As measured, LaRu2 (Fd-3m) has a = 7.702 Å (experimental value quoted from Compton and Matthias). With HSE06+D3, we obtain for cubic Laves phase LaRu$_2$ a unit-cell parameter a of 7.523 Å. Measurements on NaI (Fm-3m) find a = 6.5 Å. Calculations on sodium iodide (space group #225) with SCAN yield a unit-cell parameter a of 6.434 Å. In experiments on NaGe3P3 (Pmc21), a = 3.628, b = 8.407, c = 10.332 Å (93 K, diffraction, on the paper's own axes). With B3LYP, we obtain for NaGe$_3$P$_3$ (space group #26) a unit-cell parameter a of 3.685 Å, a lattice parameter b of 8.547 Å and a c lattice constant of 10.781 Å. Experimentally, Na2S2 (P63/mmc) has a = 4.494, c = 10.228 Å (β, Li2O2 type, X-ray diffraction). With r2SCAN+D3, we obtain for beta-Na2S2 (space group P63/mmc) a unit-cell parameter a of 4.415 Å and a c lattice constant of 10.077 Å. When Ho (P63/mmc) is measured, a = 3.576, c = 5.614 Å (A3). Calculations on hcp holmium with OFR2 yield a unit-cell parameter a of 3.572 Å and a c lattice constant of 5.533 Å. Experiment gives Ba2YCu4O8 (Cmmm) a = 3.871, b = 27.231, c = 3.84 Å (295 K, diffraction, on the paper's own axes). With r2SCAN+D4, we obtain for Ba2YCu4O8 (space group Cmmm) a unit-cell parameter a of 3.849 Å, a lattice parameter b of 26.991 Å and a c lattice constant of 3.844 Å. Measurements on MoBr3 (Pmmn) find a = 6.077, b = 11.442, c = 6.605 Å (X-ray diffraction, on the paper's own axes). Calculations on molybdenum tribromide (space group #59) with GGA-PBE yield a unit-cell parameter a of 6.127 Å, a lattice parameter b of 12.981 Å and a c lattice constant of 7.535 Å. As measured, CsSmGeSe4 (P212121) has a = 6.707, b = 7.067, c = 18.334 Å (298 K, diffraction, on the paper's own axes). Calculations on CsSmGeSe$_4$ (space group #19) with optB88-vdW yield a unit-cell parameter a of 6.760 Å, a lattice parameter b of 7.126 Å and a c lattice constant of 18.335 Å.